DFT results

| Formula | Symmetry | Case | Method | Remark | V/N [Å³/atom] | experiment |
|---|---|---|---|---|---|---|
| rhombohedral InBPSb | R3m | - | PBE+D3(BJ) | - | 22 | - |
| trigonal Zn4GeSiO8 | P3m1 | - | rigid-ion Morse (force field) | - | 11 | - |
| Sn3N4 | I-43d | - | PBE | - | 15 | - |
| orthorhombic ordered Hf0.5Ti0.5Si | Cmmm | at 20 GPa | SevenNet-l3i5 (machine-learned potential) | doubtful: it relaxed to a cell whose proportions differ from the given one's by over 8% | 14 | - |
| monoclinic NiZnS2 | C2/m | - | PW91 | - | 17 | - |
| 1T-TiSe2 | P-3m1 | - | LDA | - | 20 | volume = 21.60 Å³/atom (diffraction) |
| tetragonal Ta2Cu | P4/mmm | - | PBE | - | 18 | - |
| orthorhombic ordered Nb0.25Ta0.75Si | Pmmm | - | PBEsol | - | 15 | - |
| 2H-tungsten disulfide | P6_3/mmc | - | optB88-vdW | - | 18 | volume = 17.68 Å³/atom (diffraction) |
| tetragonal InTaN2F2 | P-4m2 | - | SevenNet-0 (machine-learned potential) | - | 12 | - |
| Mo6C5 | C2/m | - | PBE | - | 11 | - |
| rutile GeO2 | P42/mnm | +1% biaxial strain in the (001) plane | rigid-ion Morse (force field) | - | 10 | unstrained GeO2 (P42/mnm): volume = 9.26 Å³/atom (diffraction) |
| tetragonal ordered Zr0.5Ti0.5Se2 | I-4m2 | ε_[100] = -1.5%, uniaxial | GFN1-xTB (tight binding) | - | 23 | unstrained Zr0.5Ti0.5Se2 (P2/m): volume = 23.13 Å³/atom (diffraction) |
| HgGeN2 | P-6m2 | - | vdW-DF | - | 18 | - |
| Na2WS4 | Fd-3m | - | PET-MAD-S 1.6 (machine-learned potential) | - | 24 | - |
| alpha-germanium telluride | - | - | PET-OMAD-S (machine-learned potential) | - | 26 | GeTe (Fm-3m): volume = 27.16 Å³/atom (diffraction) |
| monoclinic Sn2Ge2SSe3 | Pm | (001)-plane biaxial strain: +3% | r²SCAN+rVV10 | - | 26 | - |
| monoclinic Na2H3CO4F | P2_1/m | - | r²SCAN | - | 10 | - |
| NiCu3 | C2/m | +0.75% biaxial strain in the (001) plane | PBEsol | - | 11 | - |
| orthorhombic NaHgVO4 | Cmcm | - | PBE+U | - | 15 | - |
| NiAs-type platinum monobismuthide | - | - | r²SCAN | - | 23 | volume = 22.13 Å³/atom (diffraction) |
| cubic V2Ni | Fm-3m | at 3 GPa | PET-OMat-S (machine-learned potential) | - | 14 | - |
| monoclinic ordered Ge0.25Si0.75O2 | P2/m | - | MACE-MPA-0+D3(BJ) (machine-learned potential) | - | 8 | - |
| SrHF | F-43m | +1.5% biaxial strain in the (001) plane | PET-OMAD-S+D3(BJ) (machine-learned potential) | - | 16 | - |
| B2 ZrRu | Pm-3m | - | PBEsol | - | 17 | volume = 17.16 Å³/atom (diffraction) |
| rhombohedral In3Ga3WO12 | R3 | (0001)-plane biaxial strain: -2% | PET-OMat-S (machine-learned potential) | - | 12 | - |
| monoclinic Hf2ZrTiN4 | P2/m | - | PBEsol | - | 11 | - |
| B4 magnesium sulfide | - | - | PBEsol | - | 23 | MgS (Fm-3m): volume = 17.61 Å³/atom (diffraction) |
| rhombohedral BiRuO3 | R3c | (0001)-plane biaxial strain: -1.5% | MACE-MPA-0 (machine-learned potential) | doubtful: it relaxed to a cell whose proportions differ from the given one's by over 8% | 13 | - |
| trigonal Ru2PtNi | P3m1 | (0001)-plane biaxial strain: -1.5% | r²SCAN | - | 13 | - |
| trigonal CuSb2GaTe5 | P3m1 | - | PBE+D3(BJ) | - | 27 | - |
| monoclinic TiV3O8 | P2/m | (001)-plane biaxial strain: +0.5% | SevenNet-0 (machine-learned potential) | - | 10 | - |